Simulation summary

| crystal | symmetry | case | theory | result | measured |
|---|---|---|---|---|---|
| rhombohedral ordered Ge1.5Si1.5N4 | R3 | Bi incorporated on the Si sublattice (Bi(Si)), 1 in 6 | GGA-PBEsol | lattice parameter along the a axis 9.541 Å; unit-cell parameter c 5.838 Å; mean distance between the dopant and its 4 nearest neighbours 2.192 Å; lattice volume change on a per-atom basis 5.918 % | - |
| orthorhombic CuSrO2 | - | - | GGA-PBE | lattice parameter along the a axis 3.646 Å; unit cell dimension b 16.23 Å; unit-cell parameter c 3.986 Å; density ρ 5.160 g/cm^3; average nearest-neighbour interatomic distance 2.050 Å; shortest interatomic distance d_min 1.907 Å | a = 3.574, b = 16.332, c = 3.911 Å (orthorhombic, zigzag Cu-O chains, powder X-ray diffraction, on the paper's own axes), density 5.32 g/cm³ (single crystal, X-ray density) |
| cubic CuNiSi | F-43m | - | GGA-PBEsol | lattice parameter along the a axis 5.371 Å; density ρ 6.444 g/cm^3; average nearest-neighbour interatomic distance 2.326 Å; shortest interatomic distance d_min 2.326 Å | - |
| monoclinic AlScGa4N6 | Cm | P incorporated on the N sublattice (P(N)) (site 2 of 6), 1 in 18 | r²SCAN | lattice parameter along the a axis 12.03 Å; unit cell dimension b 3.242 Å; unit-cell parameter c 7.702 Å; mean distance between the dopant and its 4 nearest neighbours 2.294 Å; lattice volume change on a per-atom basis 3.521 % | - |
| trigonal HgZn3S2Te2 | P3m1 | Cl incorporated on the S sublattice (Cl(S)) (next to 4 Zn), 12.5% Cl | GGA-PBEsol | lattice parameter along the a axis 4.212 Å; unit-cell parameter c 13.46 Å; mean distance between the dopant and its 4 nearest neighbours 2.810 Å; lattice volume change on a per-atom basis 3.030 % | - |
| monoclinic As2Te3 | C2/m | - | PBE+D3(BJ) | lattice parameter along the a axis 14.07 Å; unit cell dimension b 4.032 Å; unit-cell parameter c 9.734 Å | a = 14.4 Å (300 K, on the paper's own axes) |
| 4H-Ge | P63/mmc | Si on a lattice site (Si(Ge)) (site 2 of 2), 1 in 32 | r²SCAN | lattice parameter along the a axis 3.999 Å; unit-cell parameter c 13.11 Å; mean distance between the dopant and its 4 nearest neighbours 2.421 Å; lattice volume change on a per-atom basis -0.437 % | - |
| chalcopyrite SnZnP2 | I-42d | - | GGA-PBEsol | lattice parameter along the a axis 5.620 Å; unit-cell parameter c 11.28 Å; density ρ 4.588 g/cm^3; average nearest-neighbour interatomic distance 2.399 Å; shortest interatomic distance d_min 2.360 Å | a = 5.65, c = 11.3 Å, density 4.53 g/cm³ (chalcopyrite, from lattice constants) |
| full-Heusler InCo2Fe | - | - | GGA-PBEsol | lattice parameter along the a axis 5.890 Å; density ρ 9.381 g/cm^3; average nearest-neighbour interatomic distance 2.550 Å; shortest interatomic distance d_min 2.550 Å | a = 5.716 Å (diffraction) |
| trigonal Cs3Sb2Cl9 | P321 | Se incorporated on the Cl sublattice (Se(Cl)) (5-fold site), 1 in 18 | GGA-PBEsol | lattice parameter along the a axis 7.588 Å; unit-cell parameter c 9.157 Å; mean distance between the dopant and its 2 nearest neighbours 2.651 Å; lattice volume change on a per-atom basis -0.399 % | - |
| tetragonal AlP | I-4m2 | Si incorporated on the P sublattice (Si(P)), under -0.8% of biaxial strain in the (001) plane, 1 in 27 | GGA-PBE | lattice parameter along the a axis 3.866 Å; unit-cell parameter c 5.587 Å; mean distance between the dopant and its 4 nearest neighbours 2.430 Å; lattice volume change on a per-atom basis 0.576 % | - |
| orthorhombic MoWTi2Si4 | Pmm2 | Zr incorporated on the Ti sublattice (Zr(Ti)) (next to 4 Mo, 6 Si and 2 Ti), 1 in 8 | GGA-PBEsol | lattice parameter along the a axis 3.064 Å; unit cell dimension b 8.032 Å; unit-cell parameter c 4.726 Å; mean distance between the dopant and its 12 nearest neighbours 2.815 Å; lattice volume change on a per-atom basis 1.519 % | - |
| tetragonal NiCoSi4 | P4/mmm | Au incorporated on the Ni sublattice (Au(Ni)), 1 in 4 | r²SCAN | lattice parameter along the a axis 3.810 Å; unit-cell parameter c 5.428 Å; mean distance between the dopant and its 8 nearest neighbours 2.484 Å; lattice volume change on a per-atom basis 3.955 % | - |
| rhombohedral PbCaS2 | R-3m | Se incorporated on the S sublattice (Se(S)), 1 in 14 | GGA-PBEsol | lattice parameter along the a axis 4.085 Å; unit-cell parameter c 20.30 Å; mean distance between the dopant and its 6 nearest neighbours 2.956 Å; lattice volume change on a per-atom basis 0.837 % | - |
| NaLiSbNbO6 | R3 | - | GGA-PBE | lattice parameter along the a axis 5.372 Å; unit-cell parameter c 13.79 Å; density ρ 4.922 g/cm^3; average nearest-neighbour interatomic distance 2.014 Å; mean Li–neighbor distance (3 nearest neighbors) 2.143 Å; mean Na–neighbor distance (3 nearest neighbors) 2.277 Å | - |
| hexagonal ordered W0.25Mo0.75S2 | P-6m2 | - | PBE+D3(BJ) | lattice parameter along the a axis 3.150 Å; unit-cell parameter c 24.19 Å | - |
| monoclinic BiSb3SeTe5 | Cm | - | PBE+D3(BJ) | lattice parameter along the a axis 7.371 Å; unit cell dimension b 4.256 Å; unit-cell parameter c 19.96 Å | - |
| cubic KCsSiF6 | F-43m | - | GGA-PBEsol | lattice parameter along the a axis 8.557 Å; density ρ 3.329 g/cm^3; average nearest-neighbour interatomic distance 2.008 Å; shortest interatomic distance d_min 1.709 Å | - |
| trigonal ordered Sc0.5Ga0.5N | P3m1 | - | r²SCAN | lattice parameter along the a axis 3.373 Å; unit-cell parameter c 5.266 Å | - |
| GeSe2 | - | sheet | GGA-PBE | lattice parameter along the a axis 3.618 Å; geometric thickness (center to center of the outermost atoms) 3.026 Å | - |
| β-TaNO | P21/c | - | GGA-PBE | lattice parameter along the a axis 5.004 Å; unit cell dimension b 5.062 Å; unit-cell parameter c 5.222 Å | a = 4.967, b = 5.035, c = 5.183 Å (baddeleyite (monoclinic), 300 K, powder XRD, on the paper's own axes) |
| Ta4ZnSiC2 | P-6m2 | - | GGA-PBEsol | lattice parameter along the a axis 3.148 Å; unit-cell parameter c 12.88 Å | - |
| W2Ta | - | slab model of the (001) surface, about 14 Å thick ({110} on the underlying cubic axes) | GGA-PBEsol | lattice parameter along the a axis 3.181 Å; unit cell dimension b 4.528 Å; average nearest-neighbour interatomic distance 2.712 Å; geometric thickness (center to center of the outermost atoms) 11.18 Å | - |
| monoclinic ordered Cs2Sb1.5P1.5 | Cm | - | GGA-PBE | lattice parameter along the a axis 9.950 Å; unit cell dimension b 10.97 Å; unit-cell parameter c 9.653 Å; density ρ 3.593 g/cm^3; average nearest-neighbour interatomic distance 2.945 Å; angle β between the conventional lattice vectors a and c 119.8 degrees | - |
| monoclinic ordered Ge0.2Si0.8 | C2/m | As incorporated on the Ge sublattice (As(Ge)), 1 in 6 | GGA-PBEsol | lattice parameter along the a axis 6.708 Å; unit cell dimension b 3.867 Å; unit-cell parameter c 15.90 Å; mean distance between the dopant and its 4 nearest neighbours 2.421 Å; lattice volume change on a per-atom basis -0.372 % | - |
| trigonal GeSi11 | P3m1 | Sb incorporated on the Ge sublattice (Sb(Ge)), 1 in 4 | GGA-PBEsol | lattice parameter along the a axis 3.862 Å; unit-cell parameter c 19.04 Å; mean distance between the dopant and its 4 nearest neighbours 2.554 Å; lattice volume change on a per-atom basis 0.786 % | - |
| SnGeSiN4 | - | slab model of the (100) surface, about 14 Å thick (on the ordered crystal's own axes) | GGA-PBEsol | lattice parameter along the a axis 3.123 Å; unit cell dimension b 8.198 Å; average nearest-neighbour interatomic distance 1.802 Å; geometric thickness (center to center of the outermost atoms) 12.04 Å | - |
| trigonal Ti2ZrN3 | P-3m1 | - | r²SCAN | lattice parameter along the a axis 3.086 Å; unit-cell parameter c 7.552 Å | - |
| α-Ga2O3 | - | N incorporated on the O sublattice (N(O)), 4.17% N | r²SCAN | lattice parameter along the a axis 5.000 Å; unit-cell parameter c 13.45 Å; mean distance between the dopant and its 4 nearest neighbours 2.033 Å; lattice volume change on a per-atom basis 0.581 % | - |
| Cu4BN2Cl | P4/mmm | - | GGA-PBEsol | lattice parameter along the a axis 3.925 Å; unit-cell parameter c 6.140 Å | - |
| monoclinic ZnSnTe2 | Pm | Ag incorporated on the Sn sublattice (Ag(Sn)), 12.5% Ag | GGA-PBE | lattice parameter along the a axis 4.566 Å; unit cell dimension b 4.374 Å; unit-cell parameter c 6.611 Å; mean distance between the dopant and its 8 nearest neighbours 3.323 Å; lattice volume change on a per-atom basis -3.351 % | - |
| Ge2BiSbTe5 | Cm | - | GGA-PBE | lattice parameter along the a axis 13.77 Å; unit cell dimension b 6.168 Å; unit-cell parameter c 9.716 Å; density ρ 6.218 g/cm^3; average nearest-neighbour interatomic distance 2.873 Å; angle β between the conventional lattice vectors a and c 133.9 degrees | - |